First-principles data

Task: estimate the GGA-PBEsol result for WC-type NbN (space group #187) (+1% axial strain in the [11̄00] direction).
Answer: calculated band gap 0.0 eV
In the lab, unstrained NbN (Fm-3m) shows a band gap of 0 eV (a metal, no gap).

Task: estimate the LDA result for HgCd₃S₂Se₂ (space group #156) ((0001) plane strained biaxially by +1%).
Answer: calculated band gap 0.0 eV

Task: estimate the GGA-PBEsol result for CsCaBr₃ (space group #194).
Answer: calculated band gap 4.1 eV

Q: What does GLLB-SC give for GeSi₃ (space group #10)?
A: The calculated band gap is 0.5 eV.

Task: estimate the PBE+D3(BJ) result for BaCl₂ (space group #62) ((001) plane strained biaxially by -3.6%).
Answer: calculated band gap 4.7 eV

Q: What does HSE06@PBE give for AgCd₂AlS₄ (space group #31)?
A: The calculated band gap is 2.6 eV.

Q: What does HSE06@PBE give for MgZnO₂ (space group #156) (P3m1 configuration, 17% heteroatomic pairs)?
A: The calculated band gap is 3.1 eV.
Measurements on MgZnO2 (alloy, P63mc) find a band gap of 4.5 eV (film).

Task: estimate the HSE06@PBE result for YAlO₃ (space group #148) (pressurized to 8 GPa).
Answer: calculated band gap 6.7 eV